DFT results

According to DFT (LDA), VRh2Ga in I4/mmm has a magnetic moment per atom of 0.0 μB/atom.

At the DFT-PBEsol level, Hf2La2O5Se2 in No. 139 (remark: without LO-TO splitting) shows a highest optical phonon frequency at Γ of 849 cm^-1.

At the HSE12s level, a (001)-cut slab of Zn4Au2Zr3 (~14 Å slab cut parallel to {10-11} of the hexagonal parent structure, with Hg occupying the outermost Zn sites) shows a workfunction of 4.4 eV.

According to DFT-r2SCAN, MgSiPAs (0 1 0) in No. 9 (film 16.5 angstroms in thickness) has a γ_surf of 0.8 J m⁻².

At the vdW-DF3-opt2 level, AlSiO3 (10-10) in No. 162 (film 16.4 angstroms in thickness) shows a computed minimum direct band gap of 3.653 eV.

At the PBEsol+DMFT level, W2NiCoP4 in No. 164 shows a maximum long-time d-shell magnetic moment in the paramagnetic phase of 0.094 μB and a largest instantaneous d-shell moment m_inst of 1.310 μB.

At the HISS level, a mercury substitutional on zinc (site 1 of 4) in Zn6CuIr in No. 25 (1/24 substitution) shows a density of states within about 0.4 eV of the Fermi energy of 0.225 states/eV per atom.

According to AM05, In3PtSc4 (1 1 0) in No. 123 (film 9.1 angstroms in thickness) (remark: doubtful) has a density of states within about 0.2 eV of the Fermi energy of 0.724 states/eV per atom.

At the DFT-PBEsol level, a neutral magnesium vacancy (next to 8 Au and 6 Mg) in GaAu6Mg5 in No. 12 (calculated in a cell of 24 atoms) (remark: doubtful) shows a density of states within about 0.4 eV of the Fermi energy of 0.312 states/eV per atom.

At the DFT-r2SCAN level, Al3GaN2P2 in No. 156 shows a formation energy per atom of -0.6 eV/atom.

According to DFT-r2SCAN, Cu substituting for Al in Mo3Co3Al2 in R32 (1 in 8) has a density of states within about 0.4 eV of the Fermi energy of 0.854 states/eV per atom.

According to DFT-PBEsol, Pb substituting for Ag in LaAgO in P4/nmm (1 in 8) (remark: doubtful) has an energy of substitution of -0.3 eV.

Experiment gives NbLa2LiO6 (P21/c) a = 5.616, b = 5.767 Å (293 K, neutron powder diffraction, on the paper's own axes). At the DFT-HSE06 level, double perovskite NbLa2LiO6 shows a unit cell dimension a of 5.602 Å, a b lattice parameter of 5.797 Å, a unit-cell parameter c of 9.682 Å, a theoretical density of 6.106 g/cm^3, a mean nearest-neighbor separation of 2.076 Å and a β (conventional cell) of 125.0 degrees.

At the DFT-HSE06 level, a vanadium substitutional on titanium in Ga4Nb2Ti in No. 139 (1/4 substitution) (remark: doubtful: the cell isn't fully relaxed) shows an energy of substitution of 0.5 eV.

According to DFT-PBEsol, Sb substituting for Te (site 5 of 5) in Be3Zn3SeTe5 in P3m1 (1 in 15) has an energy of substitution of 1.2 eV.

According to PET-OMAD-S (machine-learned potential), ZnHg2SeTe2 in C2 (remark: doubtful: it relaxed to a cell whose proportions differ from the given one's by over 8%) has a cell volume per atom of 27 Å^3/atom.

According to DFT-r2SCAN, IrCo14Ni in P4/mmm has a unit cell dimension a of 5.014 Å and a unit-cell parameter c of 7.077 Å.

At the DFT (LDA) level, In4NiPt2 (10-11) in No. 166 (film 7.2 angstroms in thickness) shows a workfunction of 4.3 eV.

At the DFT-HSE06 level, ZnNiPtHf in No. 216 shows a density of states within about 0.4 eV of the Fermi energy of 0.449 states/eV per atom.

At the DFT-PBEsol level, a neutral copper vacancy in antiperovskite CuCo3N (calculated in a cell of 35 atoms) shows a density of states within about 0.4 eV of the Fermi energy of 1.132 states/eV per atom, a DOS spin polarization near EF of -50.89 %, a total spin magnetic moment of the cell of 27.98 μB and a largest local spin magnetic moment μ_spin of 1.298 μB.

According to DFT-PBEsol, Pt2Pd3Co4Fe in No. 47 has a cell volume per atom of 13 Å^3/atom.

According to r2SCAN+rVV10, SrTiNiAs2 in I-4m2 has a cell volume per atom of 20 Å^3/atom.

According to DFT-r2SCAN, Ca2Cs2AsSb in No. 99 has a C44 of 5.85 GPa, a Poisson's ratio (Voigt–Reuss–Hill average) of 0.278, a polycrystalline longitudinal sound velocity of 2.997 km/s, a transverse elastic wave velocity in the polycrystal of 1.662 km/s and a Debye temperature from elastic constants of 160.5 K.

At the DFT (LDA) level, a potassium substitutional on sodium in AgNa2P in No. 63 (1/16 substitution) (remark: doubtful: it includes the strain energy of another functional's geometry) shows an energy of substitution of 0.2 eV.